DFT results

Task: estimate the PBEsol+D3(BJ) result for KMgSb (P4/nmm) (remark: without LO-TO splitting).
Answer: highest phonon wavenumber at q = 0 (without LO–TO splitting) 287 1/cm

Task: estimate the r2SCAN result for Zr3TiZn8 (R3m).
Answer: electronic DOS in a window of about ±0.4 eV centered on the Fermi energy 0.968 states/eV per atom

Task: estimate the LDA result for Ni3Cu3Sn2 (R3m) (at 20 GPa).
Answer: theoretical band gap 0.00 eV

Q: What does LDA give for Na3AsSe3 (P2_13, #198) ((001) in-plane biaxial strain of +2.4%) (remark: doubtful)?
A: The hole conductivity effective mass (directional harmonic mean) is 2.070 m_0.

Q: What does r2SCAN give for K4ZnP2 (C222_1, #20) ((001) in-plane biaxial strain of +1.5%)?
A: The conduction-band effective mass is 0.27 m_0.

Task: estimate the PBE result for NbMoN2 (P-3m1, #164).
Answer: Debye temperature ΘD from the average sound velocity 740.4 K

Task: estimate the PBE result for a 2D form of PdTaNbS6 (+2% equibiaxial in-plane strain).
Answer: work function φ 5.56 eV

Q: What does PET-OMat-S (machine-learned potential) give for ZrGeSi2O8 (P2/m) (-1% biaxial strain in the (100) plane)?
A: The total energy per atom referenced to zero strain is 2.320 meV per atom and the ⟨σ∥⟩ (tension positive) is -3.942 GPa.

Task: estimate the PBE+D3(BJ) result for Se5Te (C2, #5) ((010) in-plane biaxial strain of -1.5%).
Answer: d_max from Te to its first coordination shell 2.654 angstrom and ε⊥ (normal to the (010) plane) 1.528 %

Q: What does PBEsol give for chalcopyrite MgSiN2 (I-42d, #122)?
A: The single-crystal elastic constant C33 is 195.1 GPa, the single-crystal elastic constant C44 is 169.3 GPa, the ν (Hill average) is 0.273, the vL (polycrystal) is 9.914 km s⁻¹, the aggregate shear-wave velocity VS is 5.541 km s⁻¹ and the Debye temperature ΘD from the average sound velocity is 835.7 K.
Experimentally, MgSiN2 (Pna21) has a Poisson's ratio of 0.246 (powder), a longitudinal speed of sound of 10.33 km/s (polycrystal), a transverse speed of sound of 5.99 km/s (polycrystal) and a Debye temperature of 900 K (polycrystal, from elastic constants).

Task: estimate the PBEsol result for CoCuAl2 (Cmme, #67) ((001) in-plane biaxial strain of +3%).
Answer: V/N 12.8 A^3/atom

Task: estimate the PET-OMat-S+D3(BJ) (machine-learned potential) result for Ti3GeO8 (Cm, #8) ((100) in-plane biaxial strain of +3%).
Answer: total energy per atom referenced to zero strain 17.32 meV per atom and ⟨σ∥⟩ (tension positive) 7.845 GPa